Rb3Nb2AsSe11 (Cc) / vdW-DF-cx / formation energy -0.74 eV per atom
Nb2AlC MAX phase / r2SCANh / volume 14.5 Å³ per atom
A15 Zr3Au / B3LYP / volume 21.5 Å³ per atom; vs experiment: volume = 20.64 Å³/atom (diffraction)
ZrGeO4 (I41/a) / RPBE / formation energy -2.31 eV per atom
sulvanite Cu3NbS4 (P-43m) / r²SCAN / cohesive energy 4.46 eV per atom
diamond cubic Si / PBE / TO phonon at Γ 503 cm⁻¹ / LO phonon at Γ 503 cm⁻¹; vs experiment: zone-centre TO phonon = 521 cm⁻¹ (diamond, 298 K, Raman scattering), zone-centre LO phonon = 63 meV (300 K)
LiFePO4 (Pnma) / PBEsol / volume 10.2 Å³ per atom; vs experiment: volume = 10.40 Å³/atom (293 K, diffraction)
PrRu4P12 (Im-3) / optB88-vdW / volume 15.8 Å³ per atom
rock-salt SnTe (Fm-3m) / r2SCAN0 / volume 32.0 Å³ per atom; vs experiment: volume = 31.11 Å³/atom (diffraction)
α-As2Te3 / rVV10 / formation energy 0.00 eV per atom; vs experiment: formation enthalpy = -9 kcal/mol (298 K)
Ag2CrO4 (Pnma) / rev-vdW-DF2 / formation energy -1.16 eV per atom; vs experiment: formation enthalpy = -176.2 kcal/mol (298 K)
NbBr5 (P-1) / BEEF-vdW / formation energy -0.90 eV per atom; vs experiment: NbBr5 (phase not stated): formation enthalpy = -556.4 kJ/mol (298 K)
hcp Zn (P63/mmc) / HSEsol, Reuss's bound, as under hydrostatic pressure / bulk modulus 66 GPa; vs experiment: bulk modulus = 69.6 GPa (polycrystal, 293 K)
orthorhombic Ag2SO4 (Fddd) / vdW-DF-cx / formation energy -0.86 eV per atom; vs experiment: formation enthalpy = -170.5 kcal/mol (298 K)
1T-VSe2 (P-3m1) / r2SCAN+D3 / formation energy -0.83 eV per atom
zinc-blende HgTe / r²SCAN / volume 35.5 Å³ per atom; vs experiment: volume = 33.85 Å³/atom (diffraction)
C15 ZrMo2 (Fd-3m) / vdW-DF2 / elastic constant C33 226 GPa / elastic constant C44 56.1 GPa / elastic constant C66 56.1 GPa
Na2Ti6O13 (C2/m) / PBEsol / lattice constant a 15.071 Å / lattice constant b 3.727 Å / lattice constant c 9.168 Å / cell angle β 98.99 degrees
Ca4LaO(BO3)3 (Cm) / r2SCAN+D4 / lattice constant a 8.125 Å / lattice constant b 16.003 Å / lattice constant c 3.620 Å / cell angle β 101.40 degrees; vs experiment: a = 8.166, b = 16.076, c = 3.631 Å (295 K, powder XRD, on the paper's own axes)
Y5Sn3 (P63/mcm) / HSEsol / formation energy -0.92 eV per atom; vs experiment: formation enthalpy = -582.4 kJ/mol, or -0.7545 eV/atom (calorimetry)
1T-TiSe2 (P-3m1) / vdW-DF-cx / isotropic shear modulus 28.7 GPa / isotropic Young's modulus 69.9 GPa / isotropic Poisson's ratio 0.217 / elastic constant C11 117 GPa / elastic constant C12 26.2 GPa / elastic constant C13 17.6 GPa; vs experiment: C11 = 120 GPa (trigonal, single crystal, inelastic neutron scattering), C12 = 42 GPa (trigonal, single crystal, inelastic neutron scattering)
cubic BaSnO3 / r2SCAN+rVV10, corrected for spin-orbit coupling / formation energy -2.55 eV per atom
kesterite Cu2ZnGeSe4 / RPBE / lattice constant a 5.740 Å / lattice constant c 11.400 Å; vs experiment: a = 5.61 Å (X-ray diffraction)
defect chalcopyrite ZnIn2Te4 / HSE06 / volume 34.4 Å³ per atom
Mg3Al2Si3O12 (Ia-3d) / vdW-DF-cx / isotropic shear modulus 89.4 GPa / isotropic Young's modulus 227 GPa / isotropic Poisson's ratio 0.271 / elastic constant C11 286 GPa / elastic constant C12 105 GPa / elastic constant C13 105 GPa; vs experiment: shear modulus = 89 GPa (pyrope, garnet, single crystal, 298 K), Poisson's ratio = 0.28 (pyrope garnet), C11 = 296.2 GPa (garnet, Brillouin scattering), C12 = 117 GPa (pyrope, garnet, single crystal, 298 K)
ZnAl2O4 spinel / PBE0 / static dielectric constant 8.6; vs experiment: static permittivity = 8.5 (spinel, ceramic, at microwave frequency)
Tl4Ta2S11 (P-1) / PBE0 / formation energy -0.66 eV per atom
Ba3Er2P4S16 (Pbcn) / r²SCAN / lattice constant a 19.251 Å / lattice constant b 10.324 Å / lattice constant c 12.657 Å; vs experiment: a = 19.078, b = 10.241, c = 12.568 Å (293 K, diffraction, on the paper's own axes)
ScCl3 (R-3) / HSE06+D3 / lattice constant a 6.314 Å / lattice constant c 17.434 Å; vs experiment: a = 6.378, c = 17.79 Å (293 K, diffraction)
fcc Cu / r2SCAN, at 300 K with vibrations / volume 11.6 Å³ per atom; vs experiment: volume = 11.58 Å³/atom (diffraction)
delafossite CoPdO2 / PBE+U / bulk modulus 202 GPa; vs experiment: bulk modulus = 224 GPa (delafossite, 3rd-order Birch-Murnaghan fit, high-pressure XRD)
hambergite (Be2(BO3)(OH)) / r2SCAN+rVV10 / theoretical band gap 6.52 eV